With RPBE, we obtain for rhombohedral BaTiO₃ in R3m a volume of 14 Å^3/atom. When BaTiO3 (R3m) is measured, the volume is 12.84 Å³/atom (diffraction). With DFT-PBE, we obtain for Bi2SiO5 in Cmc21 a volume of 15 Å^3/atom. With DFT-PBE, we obtain for B3N2P in Imm2 a volume of 8 Å^3/atom. With GFN1-xTB (tight binding), we obtain for InGa2AlP4 in Amm2 a volume of 23 Å^3/atom. Calculations on NaCa₂LaTi₄O₁₂ in P4̄2m (biaxial ε∥ = -0.8%, (100) plane) with MACE-MPA-0 (machine-learned potential) yield a volume of 12 Å^3/atom. With Stillinger-Weber (force field), we obtain for Zn5S4Te in I-4m2 a volume of 22 Å^3/atom. With DFT-PBEsol, we obtain for LiAgGa₂O₄ in P3m1 (uniaxial strain ε = -2.4% along [0001]) a volume of 12 Å^3/atom. Calculations on wurtzite SiC (uniaxial strain ε = +0.5% along [0001]) with MACE-MPA-0+D3(BJ) (machine-learned potential) yield a volume of 10 Å^3/atom. When unstrained SiC (P63mc) is measured, the volume is 10.34 Å³/atom (diffraction).